Simulation summary

Compound & Space group & Case & Theory & Remark & Result & measured \\
\hline
orthorhombic LaYIr$_{2}$As$_{2}$ & Pmm2 & 2:2 superlattice & r2SCAN & - & E$_{f}$ -1.16 eV per atom & - \\
rhombohedral CdHgS$_{2}$ & R$\bar{3}$m & - & HSE06 & - & V/N 20.6 Å³ per atom & - \\
orthorhombic TaNbV$_{2}$Cr$_{2}$ & Imm2 & 1:1 superlattice & PBEsol & - & electronic density of states near the Fermi level (within about 0.4 eV) 0.617 states/eV per atom & - \\
V2AlC MAX phase & P63/mmc & - & BEEF-vdW & - & V/N 12.0 Å³ per atom & - \\
tetragonal barium titanate & P4mm & - & r2SCAN & - & V/N 12.9 Å³ per atom & volume = 12.86 Å³/atom (diffraction) \\
BaTiS3 & Pm-3m & - & PBEsol+DMFT & - & maximum dynamically screened moment of a d shell in the paramagnetic state 0.000 μ_B; instantaneous d-shell moment (maximum over sites) 1.461 μ_B & - \\
orthorhombic Y$_{2}$SnGe & Amm2 & 3:3 superlattice & HISS & - & computed band-gap energy 0.00 eV & - \\
orthorhombic TaNbN$_{2}$ & Pmma & 3:3 superlattice & PBEsol & - & electronic density of states near the Fermi level (within about 0.4 eV) 0.196 states/eV per atom & - \\
WC2 & R-3m & - & HSE06 & - & electronic density of states near the Fermi level (within about 0.4 eV) 0.229 states/eV per atom & - \\
monoclinic LaBrClI & Pm & 3:3 superlattice & HSE06 & - & V/N 32.4 Å³ per atom & - \\
trigonal KNaCu$_{2}$Te$_{2}$ & P$\bar{3}$m1 & - & HSE06 & - & computed band-gap energy 1.61 eV & - \\
Cu2AlGaTe4 & I-4 & 1 + 1 superlattice & HSE06 & doubtful & CBM effective mass 0.24 m0 & - \\
monoclinic CuNiZn$_{2}$Ge & P2/c & 2:2 superlattice & PBEsol & - & elastic Debye temperature θ$_{D}$ 384.1 K & - \\
rhombohedral AuRhO$_{2}$ & R$\bar{3}$m & - & r2SCAN & - & V/N 12.7 Å³ per atom & - \\
scandium(III) selenide & - & freestanding sheet, bilayer, one layer rotated by 180°, Se over deeper-lying Se & r2SCAN & - & ionization potential (IP) 6.65 eV & - \\
ceria (CeO2) & Fm-3m & - & r2SCAN+D3(BJ)-ATM & - & V/N 13.3 Å³ per atom & volume = 13.19 Å³/atom (295 K, diffraction) \\
ZrSiO4 & I41/amd & - & r2SCAN & - & V/N 11.0 Å³ per atom & volume = 10.90 Å³/atom (diffraction) \\
tetragonal Cd$_{4}$CoCu$_{3}$ & P4/mmm & - & LDA & - & net spin moment 0.06 μ_B/atom & - \\
tetragonal Zr$_{4}$TaWAu$_{2}$ & P4/mmm & 1:1 superlattice & r2SCAN & - & E$_{f}$ -0.26 eV per atom & - \\
tetragonal Ta$_{4}$MoWFe$_{2}$ & P4/mmm & 1:1 superlattice & PBEsol & - & bulk modulus K 243 GPa & - \\
hexagonal HfZrC$_{2}$ & P6$_{3}$/mmc & - & LAK & - & electronic density of states near the Fermi level (within about 0.4 eV) 0.159 states/eV per atom & - \\
orthorhombic PrFeGe$_{2}$ & Cmcm & - & mBEEF & - & net spin moment 1.06 μ_B/atom & - \\
PdGa & Pm-3m & - & TM & - & E$_{f}$ -0.64 eV per atom & PdGa (P213): formation enthalpy = -143 kJ/mol (give or take 0.024, by high-temperature direct synthesis calorimetry) \\
monoclinic K$_{2}$CAs$_{2}$ & C2/m & - & HSE06 & - & computed band-gap energy 1.98 eV & - \\
orthorhombic LaYNi$_{2}$Au & Amm2 & 1:1 superlattice & PET-OMat-S (machine-learned potential) & - & elastic Debye temperature θ$_{D}$ 211.1 K & - \\
PtAuAg2 & R-3m & 4 + 4 superlattice & PBEsol & - & electronic density of states near the Fermi level (within about 0.4 eV) 0.360 states/eV per atom & - \\
2H-silver gallium oxide & - & - & OFR2 & - & E$_{f}$ -1.34 eV per atom & - \\
MoAsP & Pmc21 & 1 + 1 superlattice & LDA & doubtful: it includes the strain energy of another functional's geometry & E$_{f}$ -0.43 eV per atom & - \\
xenotime-type scandium phosphate & - & - & CHGNet 0.3.0 (machine-learned potential) & - & V/N 10.8 Å³ per atom & volume = 10.50 Å³/atom (diffraction) \\
Ag₄SSe₄Si₂Te & Pmc2₁ & 2 + 2 superlattice & r2SCAN & - & median of the energy distribution of optical transitions 4.642 eV & - \\
hexagonal gold & P6/mmm & - & PBEsol & - & V/N 18.6 Å³ per atom & Au (Fm-3m): volume = 16.88 Å³/atom (293 K, diffraction) \\
tetragonal LaYCd$_{6}$ & P4/nmm & 2:2 superlattice & HSE06 & doubtful: the k-mesh, or the interpolation on it, may be too coarse & electronic density of states near the Fermi level (within about 0.4 eV) 0.311 states/eV per atom & - \\